First-principles data

Within r²SCAN, CaLa2Hg3 (P4/mmm) is found to have a D_calc of 8.858 g cm⁻³, a mean nearest-neighbour (NN) spacing of 3.334 angstrom, a unit cell dimension a of 3.847 angstrom, a c of 11.65 angstrom and an average Hg-site bond length (8 nearest neighbors) of 3.342 angstrom.
Within r²SCAN, CdLaLiSc (F-43m, no. 216) is found to have a D_calc of 4.837 g cm⁻³, a mean nearest-neighbour (NN) spacing of 3.233 angstrom, a unit cell dimension a of 7.467 angstrom and an average Li-site bond length (8 nearest neighbors) of 3.233 angstrom.
Within HSE06, AuH5Na2 (I4mm, no. 107) is found to have a D_calc of 4.064 g cm⁻³, a mean nearest-neighbour (NN) spacing of 1.890 angstrom, a unit cell dimension a of 5.085 angstrom, a c of 7.836 angstrom and an average Na-site bond length (10 nearest neighbors) of 2.642 angstrom.
Cs2SrSnTe4 (I-42m) was studied in HSE06, where its D_calc equals 4.653 g cm⁻³, its mean nearest-neighbour (NN) spacing equals 3.102 angstrom, its unit cell dimension a equals 9.297 angstrom, its c equals 8.113 angstrom and its average Cs-site bond length (14 nearest neighbors) equals 4.205 angstrom.
cubic Al3Ti (+0.5% uniaxial strain along [110]) was studied in r²SCAN, where its D_calc equals 3.446 g cm⁻³, its mean nearest-neighbour (NN) spacing equals 2.795 angstrom, its shortest Ti–neighbor distance in the first coordination shell equals 2.795 angstrom, its largest Ti–ligand distance in the first coordination shell equals 2.811 angstrom and its average lateral strain equals -0.103 %. Measurements on unstrained Al3Ti (I4/mmm) find a density of 3.4 g/cm³.
Al3O6Sc (P-6m2, no. 187) was studied in HSE06, where its D_calc equals 3.652 g cm⁻³, its mean nearest-neighbour (NN) spacing equals 1.920 angstrom, its unit cell dimension a equals 3.152 angstrom, its c equals 11.72 angstrom and its mean distance between the Al site and its first-shell neighbors equals 1.978 angstrom.
Within r²SCAN, C2GaSZr4 (P-6m2, no. 187) is found to have a D_calc of 6.259 g cm⁻³, a mean nearest-neighbour (NN) spacing of 2.443 angstrom, a unit cell dimension a of 3.382 angstrom, a c of 13.14 angstrom and an average C-site bond length (6 nearest neighbors) of 2.315 angstrom.
Within r²SCAN+D3(BJ), Nb3S5Se5Sn2 (P3m1, no. 156) is found to have a D_calc of 5.350 g cm⁻³, a mean nearest-neighbour (NN) spacing of 2.565 angstrom, a unit cell dimension a of 3.566 angstrom, a c of 30.20 angstrom and an average Nb-site bond length (6 nearest neighbors) of 2.562 angstrom.
BiTl4 (P-3m1, no. 164) was studied in r²SCAN, where its D_calc equals 11.10 g cm⁻³, its mean nearest-neighbour (NN) spacing equals 3.440 angstrom, its unit cell dimension a equals 3.584 angstrom, its c equals 13.80 angstrom and its average Tl-site bond length (12 nearest neighbors) equals 3.518 angstrom.
Mg3HgSe4 (R-3m) was studied in GGA-PBEsol, where its D_calc equals 5.809 g cm⁻³, its mean nearest-neighbour (NN) spacing equals 2.748 angstrom, its unit cell dimension a equals 3.907 angstrom, its c equals 38.24 angstrom and its average Hg-site bond length (6 nearest neighbors) equals 2.831 angstrom.
AgBiMg (C2/m, no. 12) was studied in r²SCAN, where its D_calc equals 7.559 g cm⁻³, its mean nearest-neighbour (NN) spacing equals 2.901 angstrom, its unit cell dimension a equals 8.800 angstrom, its lattice parameter b equals 4.938 angstrom, its c equals 7.767 angstrom and its conventional unit cell angle β equals 117.3 °.
IrPdCuAl (F-43m) (+1% uniaxial strain along [110]) was studied in r²SCAN, where its D_calc equals 12.08 g cm⁻³, its mean nearest-neighbour (NN) spacing equals 2.581 angstrom, its shortest Cu–neighbor distance in the first coordination shell equals 2.583 angstrom, its largest Cu–ligand distance in the first coordination shell equals 2.597 angstrom and its average lateral strain equals -0.316 %.
Ni5Sn (Cmmm) was studied in r²SCAN, where its D_calc equals 9.588 g cm⁻³, its mean nearest-neighbour (NN) spacing equals 2.488 angstrom, its unit cell dimension a equals 3.671 angstrom, its lattice parameter b equals 10.73 angstrom, its c equals 3.624 angstrom and its average Sn-site bond length (12 nearest neighbors) equals 2.598 angstrom.
CdS3Zn2 (Cmc21, no. 36) was studied in r²SCAN, where its D_calc equals 4.391 g cm⁻³, its mean nearest-neighbour (NN) spacing equals 2.364 angstrom, its unit cell dimension a equals 3.899 angstrom, its lattice parameter b equals 20.54 angstrom, its c equals 6.409 angstrom and its average S-site bond length (4 nearest neighbors) equals 2.407 angstrom.
Within r²SCAN, α-O5V2 is found to have a D_calc of 3.386 g cm⁻³, a mean nearest-neighbour (NN) spacing of 1.687 angstrom, a unit cell dimension a of 3.541 angstrom, a lattice parameter b of 11.52 angstrom and an average V-site bond length (6 nearest neighbors) of 1.986 angstrom. Measurements on it find a density of 3.36 g/cm³ (orthorhombic) and a = 11.512, b = 4.371, c = 3.564 Å (alpha, orthorhombic layered, Pmnm setting, X-ray diffraction, on the paper's own axes).
AsCdLaO (P4/nmm, no. 129) was studied in HSE06, where its D_calc equals 6.837 g cm⁻³, its mean nearest-neighbour (NN) spacing equals 2.580 angstrom, its unit cell dimension a equals 4.227 angstrom, its c equals 9.303 angstrom and its average Cd-site bond length (8 nearest neighbors) equals 2.873 angstrom. When AsCdLaO (P4/nmm) is measured, c = 9.23 Å.